## BN [F-43m], at 5 GPa
HSE06@PBE results
calculated E_g: 5.88 eV
expt.: BN (cubic (zincblende), F-43m) at ambient pressure: band gap = 6.0 eV (indirect)

## FeSeS [Pmn21]
hybrid DFT (HSE06) results
calculated E_g: 1.71 eV

## Hf2MoTiN4 [I4/mmm]
rev-vdW-DF2 results
calculated E_g: 0.00 eV

## indium(I) bromide [#63]
HSE06@PBE results
calculated E_g: 1.06 eV
expt.: band gap = 2.13 eV (single crystal, 2 K, wavelength-modulated absorption)

## 4H-silver [#194], (0001) in-plane biaxial strain of -4.5%
DFT (PBE) results
calculated E_g: 0.00 eV
expt.: unstrained Ag (Fm-3m): band gap = 0 eV (a metal, no gap)

## ordered ZnS₀.₅Te₀.₅ [#156]
HSE06@PBE results
calculated E_g: 1.07 eV
expt.: ZnS0.5Te0.5 (alloy): band gap = 2.36 eV

## dolomite-type SrB₂SnO₆
LAK results
calculated E_g: 4.77 eV

## zinc-blende gallium arsenide [#216], sheared by +1.5% between the [110] and [001] axes
HSEsol results
calculated E_g: 1.13 eV
expt.: unstrained GaAs (zincblende, F-43m): band gap = 1.43 eV

## lithium magnesium nitride [#216]
GW (G0W0@PBEsol) results
calculated E_g: 3.63 eV
expt.: LiMgN (alloy, Fm-3m): band gap = 3.3 eV

## LiScS₂ [#166], under an applied pressure of 4 GPa
DFT (LDA) results
calculated E_g: 1.11 eV

## HfNiSi [#216], under an applied pressure of 4 GPa
hybrid DFT (HSE06) results
calculated E_g: 0.96 eV

## cubic sodium sulfide, (110) in-plane biaxial strain of +3%
PBE0@PBE results
calculated E_g: 3.96 eV